## MgZn2C3N6 in C2/m
r2SCAN results
volume: 10.7 Å³/atom

## Ni5Al in Cmmm, -3% uniaxial strain along [001]
PBEsol results
volume: 10.6 Å³/atom

## ordered Mg0.5Cd0.5O in R-3m
SevenNet-l3i5 (machine-learned potential) results
volume: 11.6 Å³/atom

## Al4N3Sb in Pmm2
PBEsol+D3(BJ) results
volume: 13.1 Å³/atom

## Zn2SnGeN4 in I-4, +1% uniaxial strain along [001]
r2SCAN results
volume: 12.4 Å³/atom

## Hg2ZnTe3 in Imm2
PET-OMAD-S (machine-learned potential) results
volume: 32.2 Å³/atom

## BaRuAs in P4/nmm, -2% biaxial strain in the (001) plane
OFR2 results
volume: 27.6 Å³/atom

## CsZnP in P63/mmc
MACE-MPA-0 (machine-learned potential) results
volume: 29.8 Å³/atom

## ordered Ga0.5Al0.5N in R3m, +3.6% biaxial strain in the (0001) plane
CHGNet 0.3.0 (machine-learned potential) results
volume: 11.7 Å³/atom

## 1T-PdSe2 in P-3m1, -1% uniaxial strain along [0001]
PBEsol results
volume: 19.1 Å³/atom
experiment: unstrained PdSe2 (Pbca): volume = 21.20 Å³/atom (diffraction)

## MgY2GeN4 in I-42m
vdW-DF-cx results
volume: 15.2 Å³/atom

## TaW2Ru in C2/m
MS0 results
volume: 15.5 Å³/atom

## TiHfTaGe6 in P2
HSE06 results
volume: 16.3 Å³/atom

## Si2CGe in P3m1, +1.6% biaxial strain in the (0001) plane
PET-OMat-S (machine-learned potential) results
volume: 15.6 Å³/atom

## InTaO4 in I41/a
PBEsol results
volume: 11.4 Å³/atom
experiment: InTaO4 (P2/c): volume = 11.98 Å³/atom (diffraction)

## Fe4Pd3Pt in C222
PBEsol results
volume: 13.3 Å³/atom